vdW-DF-C09 predicts that CoCu4Ni5 [P4/mmm, No. 123] has a net moment of 0.3 μB per atom.
DFT-HSE06 predicts that CrTe2 [Pnnm] (+1% biaxial strain in the (001) plane, other dimensions held) (remark: not the ground state) has a net moment of 0.0 μB per atom. Experimentally, unstrained CrTe2 (P-3m1) has a saturation moment per atom of 0.5667 μB.